DFT results

Q: What does GW (G₀W₀@r²SCAN) give for InCdPS [R3m]?
A: The calculated smallest direct gap is 1.589 eV.

Task: estimate the r2SCAN meta-GGA result for Cu2Co3Fe [P2/m].
Answer: heat of formation 0.09 eV atom⁻¹

Q: What does WC give for CuV2S4 [Imm2] (under 20 GPa pressure)?
A: The atomic volume is 13.8 Å^3/atom.

Q: What does OFR2 give for CdMg2O3 [Immm]?
A: The atomic volume is 10.7 Å^3/atom.

Q: What does optB88-vdW give for Au2BaTe2 [P-3m1] (remark: doubtful: it includes the strain energy of another functional's geometry)?
A: The heat of formation is -0.61 eV atom⁻¹.

Q: What does DFT (PBEsol) give for ZnFe6Ge [P4/mmm]?
A: The stiffness matrix element C13 is 172.2 GPa, the stiffness matrix element C33 is 219.3 GPa, the stiffness matrix element C44 is 135.8 GPa, the largest on-site spin moment is 2.435 μ_B and the VRH Poisson's ratio is 0.333.

Task: estimate the HSE06 hybrid DFT result for Cd3Mg2Ca [P4/mmm].
Answer: atomic volume 23.7 Å^3/atom

Q: What does HSEsol give for TaCo3Zn2 [P4/mmm] (remark: doubtful: the cell isn't fully relaxed)?
A: The atomic volume is 13.4 Å^3/atom.

Q: What does r2SCAN meta-GGA give for In3Al5P6Sb2 [R3m]?
A: The a-axis length is 4.091 Å, the lattice parameter c is 81.03 Å, the mass per unit volume is 3.855 g/cm3 and the avg. NN distance rNN is 2.469 Å.

Task: estimate the DFT-LDA result for Ta2PdS4Se2 [C2/m].
Answer: density of states within about 0.2 eV of the Fermi energy 0.160 states/eV per atom

Q: What does r²SCAN+rVV10 give for RuNiIr [I4mm] (on the lattice of RuNiCu)?
A: The density of states within about 0.2 eV of the Fermi energy is 1.172 states/eV per atom, the Fermi velocity averaged over the Fermi surface is 4.185 10⁵ m/s, the intraband plasma frequency ωp (isotropic average) is 7.778 eV, the basal-plane Drude plasma energy ħω_p is 8.121 eV, the c-axis Drude plasma frequency is 7.042 eV and the ρ × λ (directional average) is 4.358 10⁻¹⁶ Ω m².

Task: estimate the GW (G₀W₀@r²SCAN) result for Al2In2As3P [Pmm2].
Answer: calculated smallest direct gap 1.793 eV

Q: What does PBEsol+DMFT give for AlZnTi2 [P4/mmm]?
A: The largest persistent d-electron local moment in the paramagnet is 0.358 μ_B, the maximum instantaneous local moment of a d shell is 1.714 μ_B and the m*/m_band is 1.398.

Q: What does DFT (PBEsol) give for AuTa [Pmmn]?
A: The electrical resistivity at 300 K is 23.0 μΩ·cm.

Q: What does r2SCAN meta-GGA give for ZrInCuSe3 [P21/m] (remark: without LO-TO splitting)?
A: The highest optical phonon frequency at Γ is 238 1/cm.

Q: What does r2SCAN meta-GGA give for alpha-zinc pyrovanadate (-1.5% [001] uniaxial strain, lateral dimensions fixed)?
A: The minimum optical phonon frequency ω_min at the Γ point (imaginary modes negative) is 69.12 1/cm, the ⟨ε∞⟩ is 4.186 and the zero-frequency electronic refractive index (directional average) is 2.046.

Q: What does DFT (PBEsol) give for In3B2As5 [Imm2]?
A: The polycrystalline shear modulus in the Voigt-Reuss-Hill approximation is 41.36 GPa, the Young's modulus E in the Hill approximation is 104.8 GPa, the VRH Poisson's ratio is 0.267, the calculated Vickers hardness (empirical relation) is 6.246 GPa, the longitudinal wave speed cL in a polycrystal is 4.752 km s⁻¹ and the transverse acoustic velocity vT in polycrystalline form is 2.678 km s⁻¹.

Task: estimate the HSE06 hybrid DFT result for zinc blende boron nitride ([110]–[001] shear strain: +4.5%).
Answer: calculated smallest direct gap 9.614 eV
When BN (hexagonal (layered), P63/mmc) is measured, the smallest direct gap is 6.42 eV (film, 300 K, photocurrent excitation spectroscopy).

Q: What does DFT (PBEsol) give for BiO2 [C2/c] (+2% uniaxial strain along [001])?
A: The calculated E_gap is 1.27 eV.
As measured, unstrained BiO2 (C2/c) has an optical gap of 2.0 eV (at an unstated temperature).

Task: estimate the DFT-LDA result for PbPtF6 [R-3].
Answer: heat of formation -1.92 eV atom⁻¹

Q: What does DFT-LDA give for Pb4ZnSSe4 [Imm2]?
A: The atomic volume is 25.5 Å^3/atom.

Q: What does DFT (PBEsol) give for SnCu5 [R32]?
A: The atomic volume is 13.0 Å^3/atom.

Q: What does r2SCAN meta-GGA give for InTi2Si [P4/mmm]?
A: The electrical resistivity at 300 K is 31.1 μΩ·cm.

Task: estimate the PET-OMAD-S (machine-learned potential) result for La2AuZnSi2 [P-6m2].
Answer: minimum optical phonon frequency ω_min at the Γ point (imaginary modes negative) 51.49 1/cm

Q: What does PET-MAD-S 1.6 (machine-learned potential) give for ZnIrLa [P-6m2] (uniaxial strain ε = +2.4% along [1-100])?
A: The minimum optical phonon frequency ω_min at the Γ point (imaginary modes negative) is 57.24 1/cm.

Q: What does DFT (PBEsol) give for Ni9Fe2V [Immm]?
A: The ΔE_mix vs. I4/mmm VNi3 and I4/mmm FeNi3 is 12.38 meV atom⁻¹, the VRH Poisson's ratio is 0.297, the longitudinal wave speed cL in a polycrystal is 6.417 km s⁻¹, the transverse acoustic velocity vT in polycrystalline form is 3.445 km s⁻¹ and the θD^el is 520.8 K.

Task: estimate the r2SCAN meta-GGA result for YAlO3 (yttrium orthoaluminate) [R3c] (cell parameters taken from BiAlO3).
Answer: calculated smallest direct gap 5.867 eV

Task: estimate the HSE06 hybrid DFT result for Sb2Ti4O11 [C2/m].
Answer: mass per unit volume 4.965 g/cm3, avg. NN distance rNN 1.892 Å, a-axis length 14.86 Å, length of lattice vector b 3.718 Å, lattice parameter c 10.17 Å and β angle of the conventional unit cell 133.3 degrees

Task: estimate the DFT (PBEsol) result for Sb3O4Br [P4/mmm].
Answer: stiffness matrix element C13 37.23 GPa, stiffness matrix element C33 85.09 GPa, stiffness matrix element C44 31.95 GPa, median ħω of optical transitions 5.019 eV, VRH Poisson's ratio 0.268 and longitudinal wave speed cL in a polycrystal 4.507 km s⁻¹

Q: What does HSE06 hybrid DFT give for Co3Mn [R-3m]?
A: The heat of formation is -0.17 eV atom⁻¹.

Q: What does r2SCAN meta-GGA give for Sn3TeS2Se3 [P3m1]?
A: The density of states within about 0.2 eV of the Fermi energy is 0.141 states/eV per atom.

Q: What does PET-OMat-S (machine-learned potential) give for PbGe3Si2N8 [R3m]?
A: The minimum optical phonon frequency ω_min at the Γ point (imaginary modes negative) is 135.9 1/cm, the average κL at room temperature is 10.44 W m⁻¹ K⁻¹, the lattice thermal conductivity κ⊥ (normal to c) at room temperature is 9.623 W m⁻¹ K⁻¹, the lattice contribution to the c-axis thermal conductivity at room temperature is 12.08 W m⁻¹ K⁻¹ and the isotopically pure lattice thermal conductivity κ_pure at room temperature, averaged over x, y and z is 10.65 W m⁻¹ K⁻¹.